Compound  Symmetry  Case  measured  Functional  Remark  Calculated min. direct gap [eV]
MgCd3S2Se2  Cm  -  -  HSE06@PBE  -  1.900
ordered Cd0.5Hg0.5Se  #115  -  -  LAK  -  0.451
ordered In0.5Ga0.5P  #156  +2% axial strain in the [11-20] direction  unstrained In0.5Ga0.5P (alloy, F-43m): band gap = 1.9 eV (298 K, direct, random alloy (disordered Ga/In))  HSE06@PBE  -  1.283
natrite (disodium carbonate)  -  ε_biax = +1.5% in the (001) plane  -  HSE06@PBE  -  5.990
Mg2BVO6  #146  -4.5% axial strain in the [11-20] direction  -  HSE06 hybrid DFT  -  4.545
B2AsSb  R3m  -  -  DFT-LDA  -  1.675
ordered AgAl0.5Ga0.5S2  #82  -  -  HSE06@PBE  -  2.691
HfSn3S8  R-3m  -  -  PBE0@PBE  -  2.300
ordered ZnGe0.5Si0.5N2  #4  -  -  optB88-vdW  -  2.960
1T-platinum disulphide  -  -  -  SCAN  -  0.964
aluminium arsenide  -  ε_biax = +1% in the (001) plane  unstrained AlAs (zincblende, F-43m): smallest direct gap = 3.02 eV (300 K, earlier measurement quoted from literature)  GW (G0W0 from PBE)  -  2.318
mercury monoxide  #154  -  -  HSE06@PBE  -  2.362
Ge2SSe  P21/m  -0.8% uniaxial strain along [100]  unstrained Ge2SSe (alloy, Pnma): smallest direct gap = 1.38 eV (polarised absorption and photoreflectance)  GW (G0W0 from PBE)  -  1.406
CuAu-type In0.5Ga0.5As  -  -  In0.5Ga0.5As (alloy, F-43m): band gap = 0.81 eV  B3LYP  doubtful: the run may have ended in a false, metastable or unconverged electronic or spin state  0.346
ScPtSb  #216  in the YPtSb lattice  -  PBE0  -  1.300
zinc-blende AlP  F-43m  -  smallest direct gap = 3.6 eV (298 K, at zone centre)  HSE06 hybrid DFT  -  4.048
ordered Ba0.5Sr0.5ZrO3  #38  -  -  r2SCAN meta-GGA  -  4.121
sodium hexafluoroscandate  #14  ε_biax = +2% in the (001) plane  -  DFT (PBEsol)  -  6.785
SiGe5N8  Pm  +2.25% shear strain between [010] and [001]  -  TPSS  -  2.171
zinc-blende ZnSe  F-43m  -  band gap = 2.8 eV (bulk)  DFT (PBE)  -  1.165
cubic caesium lead bromide  -  +2.4% axial strain in the [110] direction  -  DFT (PBEsol)  -  1.372
Al2CS  #160  ε_biax = -3% in the (0001) plane  -  HSE06@PBE  -  2.650
cubic silver metaniobate  -  -  AgNbO3 (Pbcm): band gap = 2.8 eV (polycrystal, UV-vis absorption)  GW (G0W0 from PBE)  -  2.800
B3 beryllium monosulfide  -  -2% axial strain in the [001] direction  -  GW (G0W0 from LDA)  -  7.172
ordered AlP0.5As0.5  #160  -1% axial strain in the [1-100] direction  -  HSE06@PBE  -  2.956
α-quartz silicon(IV) oxide  #152  -  SiO2 (P42/mnm): optical gap = 8.75 eV (single crystal, 290 K, optical absorption threshold)  r2SCAN meta-GGA  -  6.834
Ba3HfTi2O9  #25  +1.6% (001) biaxial strain, out-of-plane dimension fixed  -  DFT (PBE)  -  2.483
AlB5N6  #155  ε_biax = -1% in the (0001) plane  -  GFN1-xTB (tight binding)  -  2.253
ZnPbO2  #99  pressurized to 3 GPa  -  PBE+U  -  2.379
příbramite (CuSbSe2)  Pnma  +1.2% biaxial strain in the (010) plane  -  PBEsol0  -  1.901
Cd5SeTe4  R3m  -  Cd5SeTe4 (alloy, F-43m): band gap = 1.43 eV (photoluminescence)  DFT (PBEsol)  -  0.345
Al3B2As5  R3m  -  -  DFT (PBEsol)  -  0.435